First-principles data

Compound & Space group & System & Theory & Remark & Result & experimental value \\
\hline
trigonal Ga$_{2}$BSbAs$_{2}$ & P3m1, no. 156 & (11$\bar{2}$0) facet, 7.8 Å thin film & DFT (r2SCAN) & - & surface energy 0.73 J/m2 & - \\
rock-salt NaF & Fm-3m & - & DFT-PBEsol & - & lattice constant a 4.628 Å & a = 4.629 Å (rock salt) \\
YAlO3 & R-3c & - & DFT-PBE & - & formation energy -3.26 eV/atom & YAlO3 (perovskite, Pnma): formation enthalpy = -1813.4 kJ/mol, or -3.7589 eV/atom (298 K) \\
rock salt PbSe & - & - & HSEsol & - & calculated smallest direct gap 0.641 eV & smallest direct gap = 0.29 eV (rocksalt, 300 K, direct) \\
trigonal In$_{2}$GaPAs$_{2}$ & P3m1, no. 156 & (11$\bar{2}$0) facet, 8.4 Å thin film & hybrid DFT (HSE06) & - & calculated smallest direct gap 1.718 eV & - \\
orthorhombic W$_{2}$FeB$_{2}$ & Immm, no. 71 & (100) facet, 11.1 Å thin film & DFT-PBE & doubtful & density of states within about 0.2 eV of the Fermi level 0.745 states/eV per atom & - \\
monoclinic Sc$_{3}$Al$_{2}$N$_{5}$ & C2/m, no. 12 & - & PET-MAD-S 1.6 (machine-learned potential) & - & elastic Debye temperature 958.0 K & - \\
MoC & - & slab cut parallel to the (10$\bar{1}$0) plane, t ≈ 8 Å, outermost C atoms replaced with P & DFT-PBEsol & - & density of states within about 0.2 eV of the Fermi level 0.661 states/eV per atom & - \\
GeSi7 & R3 & In substituting for Ge, 1 in 4 & DFT (LDA) & doubtful: it includes the strain energy of another functional's geometry & substitution energy 0.66 eV & - \\
orthorhombic V$_{2}$NbTa$_{2}$C$_{5}$ & Immm, no. 71 & (010) facet, 6.6 Å thin film & rev-vdW-DF2 & - & density of states within about 0.2 eV of the Fermi level 0.474 states/eV per atom & - \\
hexagonal Ca$_{3}$S$_{2}$Se & P$\bar{6}$m2, no. 187 & (11$\bar{2}$0) facet, 4.0 Å thin film & DFT-PBEsol & - & surface energy 0.69 J/m2 & - \\
cubic TaFe$_{3}$ & Fm$\bar{3}$m, no. 225 & - & DFT-PBEsol & - & volume 12.3 Å³/atom & - \\
orthorhombic TaNbW$_{2}$S$_{8}$ & Pmm2, no. 25 & - & DFT (r2SCAN) & - & density of states within about 0.4 eV of the Fermi level 0.387 states/eV per atom & - \\
trigonal BaMg$_{2}$Sb$_{2}$ & P$\bar{3}$m1, no. 164 & - & DFT (LDA) & doubtful: it includes the strain energy of another functional's geometry & formation energy -0.82 eV/atom & - \\
Hf4P2Se3SCl2 & - & sheet & DFT-PBE & doubtful: it includes the strain energy of another functional's geometry & energy of mixing from Hf2PS2Cl and Hf2PSe2Cl as such sheets 2.456 meV/atom & - \\
triclinic SnSi$_{2}$GeO$_{8}$ & P$\bar{1}$, no. 2 & - & DFT-PBEsol & - & volume 9.2 Å³/atom & - \\
monoclinic YScTa$_{2}$O$_{8}$ & P2, no. 3 & - & MACE-MPA-0 (machine-learned potential) & - & transverse speed of sound in a polycrystal 2.784 km/s; elastic Debye temperature 399.8 K & - \\
TiAg3 & Pm-3m & (111) surface, 4.7 Å film & LDA (VWN) & doubtful: it includes the strain energy of another functional's geometry & surface energy 1.22 J/m2 & - \\
TaWMo & Fmm2 & (110) surface, 3.9 Å film & DFT-PBE & - & work function 4.22 eV & - \\
Sn3GeSe4 & - & sheet & revPBE & doubtful & electron affinity 3.36 eV & - \\
rhombohedral MnZnPCl & R3m, no. 160 & 2D slab, 2L & PBE+D3(BJ) & not the ground state & cleavage energy 0.32 J/m2 & - \\
ilmenite-type NaNbO$_{3}$ & R$\bar{3}$, no. 148 & - & DFT-PBEsol & - & calculated band gap 4.11 eV & NaNbO3 (Pbcm): optical gap = 3.5 eV (at an unstated temperature, by electron energy-loss spectroscopy, on a polycrystal) \\
trigonal Cd$_{2}$SSe & P3m1, no. 156 & (11$\bar{2}$0) facet, 4.2 Å thin film & hybrid DFT (HSE06) & - & calculated band gap 3.22 eV & - \\
t-HfO$_{2}$ & - & with +3% equibiaxial strain applied parallel to (001) & HSE06@PBE & - & calculated widest gap near the Fermi level 6.003 eV; calculated gap between filled and empty levels 6.003 eV & HfO2 (phase not stated): band gap = 6.0 eV (gate oxide) \\
MgCdZn4O6 & Cm & neutral Mg-on-Zn antisite (site 3 of 4), 24-atom cell, from the pure elements & DFT-PBEsol & - & formation energy -2.43 eV & - \\
orthorhombic NbWMo$_{2}$S$_{8}$ & Pmm2, no. 25 & neutral antisite S on the Mo sublattice (SMo) (site 1 of 2), supercell size: 24 atoms, reference: pure elements & optB88-vdW & doubtful: it includes the strain energy of another functional's geometry & formation energy 5.84 eV & - \\
YRu2P2 & I4/mmm & (100) surface, 6.0 Å film & DFT-PBEsol & - & mean distance to the nearest neighbour 2.423 Å; distance between the film's outermost nuclei 4.137 Å; shortest distance between two atoms 2.254 Å & - \\
trigonal NbAlMo & P3m1, no. 156 & (11$\bar{2}$0) facet, 6.8 Å thin film & DFT-PBEsol & - & mean distance to the nearest neighbour 2.646 Å; distance between the film's outermost nuclei 4.470 Å; shortest distance between two atoms 2.585 Å & - \\
rhombohedral Pb$_{2}$SeTe & R$\bar{3}$m, no. 166 & (11$\bar{2}$0) facet, 8.9 Å thin film & PET-OMAD-S (machine-learned potential) & - & surface energy 0.32 J/m2 & - \\
cubic Ni & Fm$\bar{3}$m, no. 225 & (001) facet, 10.5 Å thin film & DFT (LDA) & doubtful: it includes the strain energy of another functional's geometry & surface energy 2.82 J/m2 & Ni (Fm-3m): mean surface energy = 2.28 J/m² \\
rhombohedral Li$_{2}$NbOsO$_{6}$ & R3, no. 146 & Pt on the Li site (PtLi) (site 1 of 2), sublattice concentration 1/8 & DFT (LDA) & - & lattice constant a 5.093 Å; lattice constant c 13.56 Å; mean distance from the doped site to its 3 nearest neighbours 2.024 Å; change in volume per atom 1.818 % & - \\
L10 AuCu & - & - & DFT-PBEsol & - & volume 14.2 Å³/atom & volume = 14.39 Å³/atom (diffraction) \\